First-principles data

## HfP (Fm-3m)
GGA-PBE results
volume: 17.9 Å³/atom

## GeSi4C4Sn (P3m1), -1.6% biaxial strain in the (11-20) plane
SevenNet-0 (machine-learned potential) results
volume: 13.2 Å³/atom

## trigonal SnSSe (P3m1), +0.8% biaxial strain in the (0001) plane
PBE+D3(BJ) results
volume: 24.3 Å³/atom

## rhombohedral BiSb3S3Te3 (R3m), -2% uniaxial strain along [100]
PBE+D3(BJ) results
volume: 27.7 Å³/atom

## chalcopyrite CuInTe2
PET-OMat-S (machine-learned potential) results
volume: 31.2 Å³/atom
observed: volume 29.33 Å³/atom (diffraction)

## rhombohedral PbSnPBi (R3m), at 3 GPa
GGA-PBE results
volume: 31.2 Å³/atom

## orthorhombic Ag2TeO3 (Pma2)
MACE-MPA-0+D3(BJ) (machine-learned potential) results
volume: 14.9 Å³/atom
observed: Ag2TeO3 (P21/c): volume 15.13 Å³/atom (diffraction)

## orthorhombic Pt5Ni3 (Cmm2)
GGA-PBE results
volume: 14.1 Å³/atom

## MnFe2 (Cmmm), +1.5% biaxial strain in the (001) plane
GGA-PBE results
volume: 11.4 Å³/atom

## rhombohedral GaAlSe3 (R-3c)
PET-MAD-S 1.6 (machine-learned potential) results
volume: 22.2 Å³/atom

## tetragonal KNbF6 (P42/mcm)
GGA-PBE results
volume: 17.9 Å³/atom
observed: KNbF6 (P-4c2): volume 16.85 Å³/atom (diffraction)

## cubic CuCd3 (Pm-3m)
r²SCAN results
volume: 18.3 Å³/atom

## monoclinic Pt3NiGeSi3 (Pm), +2% uniaxial strain along [001]
r²SCAN results
volume: 14.8 Å³/atom

## ScCoSi (Pnma)
GGA-PBE results
volume: 14.6 Å³/atom

## monoclinic Ga3In3As2Sb4 (Cm)
GGA-PBEsol results
volume: 29.4 Å³/atom

## B2 CoAl (Pm-3m), at 6 GPa
GGA-PBEsol results
volume: 11.0 Å³/atom